Q: What does PBE give for silver lead tin selenide (Ag2PbSnSe4) (I-4)?
A: The hole mass (harmonic mean over directions) is 0.732 m_e.

In experiments on unstrained AgCrS2 (R3m), the volume is 17.93 Å³/atom (4 K, diffraction).
Task: estimate the PET-OMat-S (machine-learned potential) result for silver chromium disulfide (R3m) (+2% strain applied along the [0001] axis).
Answer: volume 18.6 Å³/atom

Task: estimate the r2SCAN result for lanthanum lutetium yttrium oxide (LaLuY2O6) (Pm) (-1% strain applied along the [010] axis) (remark: doubtful).
Answer: hole mass (harmonic mean over directions) 1.187 m_e

In the lab, TiAl (γ, P4/mmm) shows a bulk modulus of 111 GPa.
Task: estimate the PBE result for γ-TiAl (P4/mmm).
Answer: bulk modulus 114 GPa

Q: What does RPBE give for a two-dimensional (2D) nanosheet of molybdenum disulphide?
A: The hole mass (harmonic mean over directions) is 2.694 m_e.

Task: estimate the optB88-vdW result for CdMnSSe (Cm).
Answer: mean electron effective mass 0.10 m_e

Task: estimate the HSE06 result for SrPbTiSnO6 (Pmm2) (keeping the BaSrTiSnO6 lattice).
Answer: calculated band gap 4.12 eV

Task: estimate the PBEsol result for TiSiO4 (P21/c) (remark: without LO-TO splitting).
Answer: highest zone-center phonon frequency 846 cm-1

Q: What does PBEsol give for yttrium scandium aluminum nitride (Y2Sc3Al2N7) (R3m)?
A: The volume is 11.2 Å³/atom.

Q: What does SevenNet-l3i5 (machine-learned potential) give for Gd2SeP (R-3m)?
A: The formation energy is -1.84 eV/atom.

Q: What does LAK give for gallium-I (ε_biax = +1% in the (100) plane) (remark: doubtful)?
A: The density of states within about 0.2 eV of the Fermi level is 0.150 states/eV per atom.

Q: What does PBEsol give for Si4Ge3C (P-43m)?
A: The density of states within about 0.2 eV of the Fermi level is 0.064 states/eV per atom.

Experimentally, Cs2MoTlF6 (Fm-3m) has a volume of 20.72 Å³/atom (diffraction).
Q: What does MACE-MPA-0 (machine-learned potential) give for cesium molybdenum thallium fluoride (Cs2MoTlF6) (Fm-3m)?
A: The volume is 22.7 Å³/atom.

Task: estimate the LDA result for a two-dimensional (2D) nanosheet of tin platinum selenide (SnPtSe4) (strained +1% along both in-plane axes).
Answer: ionization energy 5.71 eV

Q: What does PBE give for rock-salt LaSb (Fm-3m) (+0.5% biaxial strain in the (001) plane)?
A: The energy relative to the unstrained cell is 0.684 meV/atom and the mean in-plane stress, positive in tension is 0.665 GPa.

Task: estimate the PBEsol result for InGa4P2As3 (R3m).
Answer: density 4.982 g/cm³, mean distance to the nearest neighbour 2.412 Å, lattice constant a 4.001 Å, lattice constant c 49.07 Å and mean distance from the As site to its 4 nearest neighbours 2.466 Å

Task: estimate the PBEsol result for TaMoCo6 intermetallic (P-6m2) (-2.25% biaxial strain in (0001), no Poisson relaxation).
Answer: mean distance to the nearest neighbour 2.405 Å, shortest distance from Ta to its first shell of neighbours 2.478 Å and longest distance from Ta to its first shell of neighbours 2.525 Å

Task: estimate the r2SCAN result for Nb6CN2 (P-3m1) (-2% biaxial strain in the (0001) plane).
Answer: lattice constant a 3.067 Å, lattice constant c 14.91 Å, density 8.163 g/cm³, mean distance to the nearest neighbour 2.168 Å, shortest distance from N to its first shell of neighbours 2.163 Å and longest distance from N to its first shell of neighbours 2.167 Å

Task: estimate the r2SCAN result for a two-dimensional (2D) nanosheet of tantalum zirconium titanium sulfide (TaZrTiS6) (remark: doubtful: it includes the strain energy of another functional's geometry).
Answer: formation energy -1.46 eV/atom

Q: What does PBE give for a two-dimensional (2D) nanosheet of Bi3GaSe3Te3?
A: The calculated smallest direct gap is 0.839 eV.

Q: What does rigid-ion Morse (force field) give for Zr3TiO8 (Amm2) (remark: doubtful)?
A: The volume is 10.8 Å³/atom.

Experimentally, unstrained TiO2 (anatase, I41/amd) has a highest zone-centre phonon of 639 cm⁻¹ (powder, Raman).
Task: estimate the PBEsol+D3(BJ) result for anatase (titanium dioxide) (ε_biax = +1% in the (001) plane) (remark: without LO-TO splitting).
Answer: highest zone-center phonon frequency 605 cm-1

Task: estimate the PBE result for a two-dimensional (2D) nanosheet of germanium monosulfide.
Answer: electron affinity 4.35 eV

Q: What does LAK give for monoclinic RhBi2 (ε_biax = -1.5% in the (001) plane)?
A: The density of states within about 0.4 eV of the Fermi level is 0.285 states/eV per atom.